When Ce7Ni3 (P6_3mc, No. 186) is calculated with PBE+D3 (remark: it relaxed far from the starting structure), the average volume per atom is 22.2 Å³/atom.

We ran RPBE on tetragonal FeTe and found that its average volume per atom is 33.5 Å³/atom. When FeTe (P63/mmc) is measured, the volume is 17.67 Å³/atom (diffraction).